First-principles data

| crystal | symmetry | experiment | theory | cell volume per atom [Å³/atom] |
|---|---|---|---|---|
| elpasolite Cs2KAlF6 | - | - | r2SCAN | 17.4 |
| Fe2NiP | I-4 | - | r2SCAN | 11.1 |
| monoclinic C13H10N4S | C2/c | - | r2SCAN+rVV10 | 10.4 |
| In2GaVO6 | R3 | - | r2SCAN+U | 11.2 |
| orthorhombic KY(SeO3)2 | Pnma | volume = 16.55 Å³/atom (298 K, diffraction) | r2SCAN | 16.8 |
| tetragonal ordered BaIn0.8Ga0.2 | P4/mmm | - | r2SCAN | 38.4 |
| orthorhombic SrRhGa | Pnma | - | r2SCAN | 21.2 |
| Fr2ZrBr6 | Fm-3m | - | r2SCAN+rVV10 | 36.0 |
| tetragonal Ti4WBi2 | I4/mcm | - | r2SCAN | 21.1 |
| NaCeSnCl6 | P-31c | - | r2SCAN+U | 29.5 |
| monoclinic Pb2CeMnO6 | C2/m | - | r2SCAN+U | 13.7 |
| monoclinic Cs2Fe(SO4)2·6H2O | P2_1/c | volume = 11.87 Å³/atom (293 K, diffraction) | r2SCAN+U | 11.8 |
| triclinic TlGdI4 | P-1 | - | r2SCAN+rVV10 | 39.4 |
| Hf2V3Si4 | P21/c | - | r2SCAN | 14.6 |
| tetragonal VCrMn | P4mm | - | r2SCAN | 13.2 |
| tetragonal MgNi4In8 | I4/mmm | - | r2SCAN | 18.5 |
| cubic Ta2CrFe | Fm-3m | - | r2SCAN | 14.2 |
| monoclinic Hf2Zr4C3Sb3 | C2/c | - | r2SCAN | 17.8 |
| cubic Cs2KZrCl6 | Fm-3m | - | r2SCAN+rVV10 | 32.5 |
| monoclinic C13H17FO2 | C2 | - | r2SCAN+rVV10 | 8.8 |
| rhombohedral YMn3(BO3)4 | R3 | - | r2SCAN+U | 9.9 |
| hexagonal platinum (Pt) | P6_3/mmc | Pt (Fm-3m): volume = 15.09 Å³/atom (diffraction) | r2SCAN | 15.3 |
| orthorhombic HfVFe | Amm2 | - | r2SCAN | 15.3 |
| monoclinic Rb3Cu2CoF9 | C2 | - | r2SCAN+U | 14.0 |
| tetragonal MgRu4Sn3 | I4/mmm | - | r2SCAN | 15.9 |
| BaYAgTeSe2 | Cmcm | - | r2SCAN+rVV10 | 29.2 |
| trigonal CsMgCoH6 | P312 | - | r2SCAN | 13.2 |
| AgBiSnSe3 | P21/m | - | r2SCAN+rVV10 | 26.2 |
| monoclinic Hg3SeS | P2_1/m | - | r2SCAN+rVV10 | 27.6 |
| monoclinic C12H19NO6 | P2_1 | - | r2SCAN+rVV10 | 8.2 |
| orthorhombic Ti2V3B6 | Cmmm | - | r2SCAN | 9.2 |
| Y8CS3 | R-3m | - | r2SCAN+rVV10 | 25.2 |